## Ti₁₂Zn₅LiO₃₀ in Cm
r²SCAN results
bulk modulus: 166 GPa

## P₂₀S₃ in Pc
r2SCAN+rVV10 results
bulk modulus: 30 GPa

## Sc₂CdSeS₃ in R3̄m
r2SCAN+rVV10 results
bulk modulus: 76 GPa

## ThTe in I41md
r2SCAN+rVV10 results
bulk modulus: 84 GPa
measured: ThTe (Pm-3m): bulk modulus = 102 GPa (high-pressure X-ray diffraction)

## Cu₂Se in P4₃2₁2
GGA-PBEsol results
bulk modulus: 93 GPa

## TaThGaBaN₃ in Cmcm
r²SCAN results
bulk modulus: 117 GPa

## FeCu₂S₃ in Imm2
r²SCAN results
bulk modulus: 84 GPa

## Li6Ba8Mg2NF23 in I4/mmm
r²SCAN results
bulk modulus: 78 GPa

## Pd₁₄NiCsBS₂ in P1
r²SCAN results
bulk modulus: 70 GPa

## Tl₂PdCa in Cmcm
r²SCAN results
bulk modulus: 58 GPa

## Lu₂Te₃ in C2/m
r2SCAN+D4 results
bulk modulus: 26 GPa

## ZnNi₂Mg₅Sb₂Te₄ in R3m
r2SCAN+rVV10 results
bulk modulus: 65 GPa

## Pd2CuAl in I4/mmm
r²SCAN results
bulk modulus: 177 GPa

## Y₂PbO₂ in I4/mmm
r²SCAN results
bulk modulus: 66 GPa

## Gd₈Si₄O₁₉ in P2₁
r²SCAN results
bulk modulus: 126 GPa

## Mo₆LaTe₈ in R3̄
r²SCAN results
bulk modulus: 59 GPa

## Cr₂CuAs₂S₄ in P3m1
r²SCAN results
bulk modulus: 53 GPa

## ordered Zr₂Se₀.₅S₀.₅ in P4mm
r²SCAN results
bulk modulus: 99 GPa

## CrY₂B₆ in Pbam
r²SCAN results
bulk modulus: 187 GPa

## HgZn6O7 in C2
r2SCAN+rVV10 results
bulk modulus: 118 GPa

## In₄Rh₂Hf₅ in Pbam
r²SCAN results
bulk modulus: 126 GPa

## CdNi3F8 in R-3
r2SCAN+U results
bulk modulus: 125 GPa

## Ta₄Cu₃O₁₂ in C2/m
r²SCAN results
bulk modulus: 94 GPa

## CoLiP in P6̄2m
r2SCAN+rVV10 results
bulk modulus: 137 GPa